Calculated properties

WZ indium phosphide / GGA-PBEsol / volume 26 Å³/atom; vs measured: InP (F-43m): volume = 25.27 Å³/atom (diffraction)
thallium rhenium sulfide TlReS4 (I41/amd, no. 141) / GGA-PBE / mean electron mass 0.75 m_e
defect chalcopyrite zinc thiogallate (I-4, no. 82) / GGA-PBEsol / volume 20 Å³/atom
lutetium telluride Lu8Te (P-62m, no. 189), -2% uniaxial deformation along [11-20] / PET-OMat-S (machine-learned potential) / volume 29 Å³/atom; vs measured: unstrained Lu8Te (P-62m): volume = 28.74 Å³/atom (diffraction)
Nb3S7SeW (P3m1, no. 156), at 1.5 GPa / rev-vdW-DF2 / volume 19 Å³/atom
boron antimonide (I4/mmm, no. 139) / GGA-PBE / volume 16 Å³/atom
Hg2SSe (P3m1, no. 156), +1.5% uniaxial deformation along [0001] / rev-vdW-DF2 / energy relative to the unstrained cell 1.050 meV/atom / uniaxial stress, positive in tension 0.803 GPa
TiTaGe2Si2 (F222) / GGA-PBEsol / volume 15 Å³/atom
S3SeSn2 (Pmc21, no. 26), +2% uniaxial deformation along [010] / PBE+D3(BJ) / energy relative to the unstrained cell 2.996 meV/atom / uniaxial stress, positive in tension 2.058 GPa
CCdSSi (P3m1, no. 156), -1.5% uniaxial deformation along [0001] / HSE / calculated band gap 1.7 eV
rutile titanium dioxide, -0.5% (001) biaxial strain / GGA-PBEsol (remark: without LO-TO splitting) / top optical phonon 803 cm-1; vs measured: unstrained TiO2 (rutile, P42/mnm): highest zone-centre phonon = 826 cm⁻¹ (Raman)
VPt2Si3 (Pmc21), +2% biaxial strain in the (001) plane / r²SCAN / lattice constant a 3.544 Å / lattice constant b 9.278 Å / lattice constant c 5.362 Å / density 9.896 g/cm³ / mean distance to the nearest neighbour 2.444 Å / shortest distance from Si to its first shell of neighbours 2.387 Å
strontium bismuth chromium oxide Sr2BiCrO5 (Ima2, no. 46) / PBE+U / lattice constant a 15.70 Å / lattice constant b 6.260 Å / lattice constant c 6.424 Å
HfSSe, 2D slab / DFT-LDA (remark: doubtful) / electron affinity 5.3 eV
beryllium zinc cadmium oxide Be2ZnCdO4 (Pm, no. 6), -1.5% uniaxial deformation along [100] / GGA-PBE / mean electron mass 0.31 m_e
copper (I4/mmm, no. 139) / GGA-PBE / lattice constant a 2.976 Å / lattice constant c 2.721 Å / density 8.755 g/cm³ / mean distance to the nearest neighbour 2.506 Å / shortest distance from Cu to another atom 2.506 Å; vs measured: Cu (fcc, Fm-3m): density = 8.9 g/cm³ (298 K)